According to r2SCAN, Y$_{2}$BeO$_{4}$ (Pnma, No. 62) has a net magnetization of 0.0 μ_B/atom.
At the r2SCAN+rVV10 level, KAsBr4 (Pnna) shows a computed Kane parameter E$_{p}$ for the transition across the lowest direct bandgap of 1.34 eV.
According to r2SCAN, L12 LaSn$_{3}$ (Pm$\bar{3}$m, No. 221) has a volume per atom of 28 Å³/atom. As measured, LaSn3 (Pm-3m) has a volume of 27.34 Å³/atom (diffraction).
According to PBEsol, Ti$_{2}$B$_{3}$ (Cmcm, No. 63) has a net magnetization of 0.0 μ_B/atom.
At the r2SCAN+D3 level, α-BiB$_{3}$O$_{6}$ (C2, No. 5) shows a calculated density of 5.10 g/cm3 and an energy relative to competing phases of 28 meV per atom. In the lab, it shows a density of 5.01 g/cm³.
According to HSE06+D3, NaZnP (Pnma, No. 62) has a net magnetization of 0.0 μ_B/atom.
At the r2SCAN level, RbMnSe$_{2}$ (I$\bar{4}$m2, No. 119) shows a computed VBM–CBM gap of 0.0 eV.
At the r2SCAN with the coupling to phonons level, Ta3GaB4 (P-6m2) shows an electronic specific heat coefficient γ calculated with r2SCAN of 7.82 mJ/(mol K²).
According to r2SCAN+rVV10, NaLaSn$_{2}$S$_{4}$ (I$\bar{4}$m2, No. 119) has a volume per atom of 24 Å³/atom.
According to phonons alone in PBEsol, at 300 K, Cu$_{2}$TiAl (Fm$\bar{3}$m, No. 225) has an electron mean free path at 300 K of 7.0 nm.
According to r2SCAN+rVV10, GeH3AsO6 (P63) has a net magnetization of 0.0 μ_B/atom.
At the r2SCAN level, NaMgHfH$_{5}$ (P3m1, No. 156) shows a volume per atom of 11 Å³/atom.
According to a calculation of effective masses (r2SCAN on HSE06's structure, without spin-orbit coupling), K$_{2}$Mg$_{3}$SiP$_{4}$ (C222, No. 21) has a ⟨m$_{h}$*⟩ of 0.89 m_e, an electron DOS mass of 1.19 m_e, a smallest principal value of the conduction-band effective mass tensor of 0.38 m_e, a maximum directional electron effective mass of 6.20 m_e, a splitting between the lowest and next conduction bands at the conduction band minimum of 1.13 eV and a hole density-of-states effective mass of 1.01 m_e.
According to r2SCAN, YMgAl (P$\bar{6}$2m, No. 189) has a width of the hyperbolic energy window of 0.00 eV, a metric chroma (C*) of 6, a CIELAB L* of 83, a redness (a*) of -4, a CIELAB b* of 5 and a smallest principal plasma frequency ħω_p of 1.46 eV.
At the PBE level, LiZn$_{2}$Ga (Fm$\bar{3}$m, No. 225) shows a volume per atom of 15 Å³/atom.
According to r2SCAN+rVV10, SnI$_{2}$Cl$_{6}$ (P$\bar{1}$, No. 2) has a volume per atom of 31 Å³/atom.